Calculated properties

We ran r2SCAN on the point defect V_{Nb}⁰ in NbSi₂ (niobium disilicide) (P3₁12) (27-atom simulation cell) and found that its density of states N(E) averaged over approximately E_F ± 0.4 eV is 0.308 states/eV per atom. We ran r2SCAN+rVV10 on the point defect Te_{Se}⁰ (site 2 of 2) in a sheet of Mo₄S₅Se₂Te (36-atom simulation cell) (remark: doubtful) and found that its ionization energy is 5.44 eV. We ran HSE06 on vanadium at the titanium position (site 1 of 3) in Ti₅ZrC₆ (P-3m1) (x_V = 5%) and found that its density of states N(E) averaged over approximately E_F ± 0.4 eV is 0.119 states/eV per atom. We ran LDA on Sn substituting for As (site 1 of 7) in InAl7As7Sb (Cm) (1 in 21) (remark: doubtful: it includes the strain energy of another functional's geometry) and found that its substitution energy is 2.19 eV. We ran LDA on the point defect P_{S} in CuAg₂SbS₄ (I-42m) (1-in-16 replacement) and found that its density of states N(E) averaged over approximately E_F ± 0.4 eV is 0.279 states/eV per atom. When the (100) facet of TaSr₂O₄ (I4/mmm) (thickness t = 6.0 Å) is calculated with PBEsol, the density of states N(E) averaged over approximately E_F ± 0.2 eV is 0.350 states/eV per atom. When GeSeO (P31) is calculated with DD-RSH-CAM, the calculated bandgap is 3.05 eV. When the point defect V_{S}⁰ (site 1 of 2) in Ga₃In₃S₂Se₄ (P3m1) (36-atom simulation cell) is calculated with HSE06+D3(BJ), the calculated widest band gap in the vicinity of the Fermi level is 1.060 eV and the calculated energy separation between the highest filled and lowest empty states is 1.060 eV. We ran optB86b-vdW on the point defect V_{Te}⁰ in Hf₃S₅Te (P31m) (relative to the pure elements, supercell of 54 atoms) (remark: doubtful: it includes the strain energy of another functional's geometry) and found that its E_f is 2.55 eV. When the point defect V_{Si}⁰ (site 2 of 3) in GeSi₅C₅Sn (P2) (relative to the pure elements, supercell of 24 atoms) is calculated with SCAN+rVV10 (remark: doubtful: it includes the strain energy of another functional's geometry), the E_f is 2.46 eV. When TlPS3 (Immm) is calculated with HSE06, the average volume per atom is 27.2 Å3/atom. As measured, it has a volume of 24.65 Å³/atom (diffraction). When Cu3Au-type Cu₃Pt is calculated with PBEsol, the average volume per atom is 12.3 Å3/atom.